Within HSE, Re3SnGe2 (P6/mmm) (on the lattice of Mn3SnGe2) is found to have a calculated band gap of 0.00 eV.

Lu2C3N6 (C2/m, no. 12) was studied in HSE, where its calculated band gap equals 3.59 eV.

Within r²SCAN, Ba4As2HBr (R-3m, no. 166) (-1.5% biaxial strain in the (0001) plane) is found to have a calculated band gap of 1.45 eV.

Within r2SCAN+SOC, vanadium digermanide (VGe2) (I4/mmm, no. 139) is found to have a calculated band gap of 0.00 eV.

Within HSE, Ni3PdZn4As4 (P-43m) is found to have a calculated band gap of 0.00 eV.

Within HSE, Na3AuO (Pm-3m, no. 221) (+2% biaxial strain in the (001) plane) is found to have a calculated band gap of 1.76 eV.

Within HSE06+D3(BJ), TeS2 (C2) (+1.2% biaxial strain in the (100) plane) is found to have a calculated band gap of 1.88 eV.

Within DD-RSH-CAM, SZO (SrZrO3) (R3c, no. 161) is found to have a calculated band gap of 6.71 eV.

InAl3P2Sb2 (Cm, no. 8) was studied in DSH, where its calculated band gap equals 1.39 eV.

half-Heusler YPdSb was studied in LDA, where its calculated band gap equals 0.25 eV.

Within mTASK, Ga2PbBr6 (R3, no. 146) is found to have a calculated band gap of 4.14 eV.

SrLa2TiO6 (R-3, no. 148) was studied in mTASK, where its calculated band gap equals 4.37 eV.

TaPd (P4/nmm, no. 129) (-0.8% uniaxial strain along [100]) was studied in HISS, where its calculated band gap equals 0.00 eV.

Pt4S7Te (R3m, no. 160) was studied in GGA-PBEsol, where its calculated band gap equals 0.82 eV.

Pt3TeS2Se3 (Cm, no. 8) (-3% uniaxial strain along [010]) was studied in HSE12s, where its calculated band gap equals 0.31 eV.

CuAl3 (C2/m, no. 12) was studied in HSE, where its calculated band gap equals 0.00 eV.

Within Hartree-Fock, HfZr2SnC4 (P3m1, no. 156) is found to have a calculated band gap of 7.00 eV.

N (C2/c) (at 6 GPa) was studied in r2SCAN+D3(BJ), where its calculated band gap equals 6.81 eV. Experiment gives N2 (Pa-3) an optical gap of 8.5 eV (film, 6 K, VUV absorption).

Within r²SCAN, LuSbO4 (P21/c, no. 14) is found to have a calculated band gap of 2.69 eV.

CsRbGa2O4 (I-4, no. 82) was studied in r2SCANh, where its calculated band gap equals 4.69 eV.

Within HSE, LaIrH6 (R-3m) (+2.4% biaxial strain in the (11-20) plane, other dimensions held) is found to have a calculated band gap of 3.40 eV.

HfZrBi (I4/mmm, no. 139) was studied in TM, where its calculated band gap equals 0.00 eV.

Within HSE, copper(I) tetracyanoborate (CuBC4N4) (P-43m, no. 215) (-1.5% uniaxial strain along [001]) is found to have a calculated band gap of 4.80 eV.

MgScNO (P4/mmm, no. 123) (+1.2% uniaxial strain along [001]) was studied in SCAN, where its calculated band gap equals 1.24 eV.

h-boron nitride (P63/mmc, no. 194) was studied in RS-DDH, where its calculated band gap equals 6.32 eV. In the lab, it shows a band gap of 6.4 eV (hexagonal, approximate).

Within HSE, TiRu2RhAl2 (Cmmm, no. 65) (+1.2% uniaxial strain along [010]) is found to have a calculated band gap of 0.00 eV.

Nb3RuCN3 (Pm, no. 6) was studied in AM05, where its calculated band gap equals 0.00 eV.

Within r²SCAN, Ni2CuAl (I4/mmm, no. 139) (-0.5% biaxial strain in the (001) plane) is found to have a calculated band gap of 0.00 eV.

Within HISS, AuNiSb2 (P-3m1, no. 164) is found to have a calculated band gap of 0.00 eV.

Ca4Pt2FeNiN2 (I4/mmm, no. 139) (-0.8% biaxial strain in the (001) plane) was studied in r²SCAN, where its calculated band gap equals 0.00 eV.

Within TASK, ScGaAl2N4 (P3m1, no. 156) (at 1.5 GPa) is found to have a calculated band gap of 3.88 eV.

wurtzite CdSe (P63mc) (+2.25% shear strain between [1-100] and [0001]) was studied in HSE, where its calculated band gap equals 1.55 eV. Experimentally, unstrained CdSe (hexagonal, P63mc) has a band gap of 1.74 eV.